First-principles data

cubic spinel ZnAl2S4 by DFT-HSE06 -> calculated least direct gap 3.46 eV
stillwellite-type CaBPO5 by DFT-HSE06 -> calculated least direct gap 7.38 eV
GaV2MoO6 [R3] by DFT-r2SCAN -> calculated least direct gap 0.42 eV
Sr2ZnTeO6 [C2/m] by DFT-HSE06 -> calculated least direct gap 3.51 eV, calculated band gap with spin-orbit coupling 3.52 eV [measured: band gap = 4.14 eV (powder, 298 K, diffuse reflectance)]
Cr6O11 [P-1] by DFT-HSE06 -> calculated least direct gap 1.30 eV, density 4.98 g/cm³, energy above competing phases 75 meV/atom
Ag2MgSiSe2S2 [C2] by DFT-HSE06 -> calculated least direct gap 2.27 eV, calculated band gap with spin-orbit coupling 2.18 eV
Li6Nb2O7 [P-1] by DFT-HSE06 -> calculated least direct gap 1.45 eV
CsAuTe [Pmma] by HSE06+D3 -> calculated least direct gap 1.76 eV, calculated band gap with spin-orbit coupling 1.61 eV, density 6.83 g/cm³, energy above competing phases 6 meV/atom
ScAuPb [F-43m] by DFT-HSE06 -> calculated least direct gap 0.54 eV
LaAsTe [Pnma] by DFT-HSE06 -> calculated least direct gap 0.49 eV, density 6.65 g/cm³, energy above competing phases -51 meV/atom
HfV2O6 [C2/m] by DFT-HSE06 -> calculated least direct gap 3.01 eV, density 5.09 g/cm³, energy above competing phases 19 meV/atom
CoTi2O5 [Cmcm] by DFT-HSE06 -> calculated least direct gap 3.27 eV, density 4.29 g/cm³, energy above competing phases -12 meV/atom